Computed values

Al2PtIrMg4 in P-6m2
functional: PET-OMat-S (machine-learned potential)
G_VRH: 47.33 GPa
Hill-averaged Young's modulus: 121.0 GPa
elastic constant C11: 174.8 GPa
elastic constant C12: 85.77 GPa
elastic constant C13: 50.36 GPa
elastic constant C33: 123.0 GPa

TiCsO6I in P312, biaxially strained by -3% in the (0001) plane, cell otherwise fixed
functional: HSE06
theoretical Eg: 4.0 eV

CoHgC4N4Se3S in P1
functional: PBEsol+SOC
net spin moment: 0.2 μB/atom

BaS3 in Aea2
functional: DD-RSH-CAM
theoretical Eg: 2.8 eV
experiment: BaS3 (P-421m): band gap 2.6 eV (film, 295 K, optical transmission)